* WTiO4 (Cmmm), under an applied pressure of 7.5 GPa: PET-OMAD-S (machine-learned potential) cell volume per atom 10.4 Å^3/atom
* RuIr3O8 (C2/m), under +1.5% shear between [001] and [100]: GGA-PBE average DOS within approximately ±0.4 eV of the Fermi level 0.473 states/eV per atom
* Ge3Bi2Te6 (R3m): r²SCAN+rVV10 cell volume per atom 30.6 Å^3/atom; vs observed: volume = 28.37 Å³/atom (diffraction)
* AgCuNiSn (F-43m), +1.5% biaxial strain in the (001) plane: GGA-PBE cell volume per atom 15.5 Å^3/atom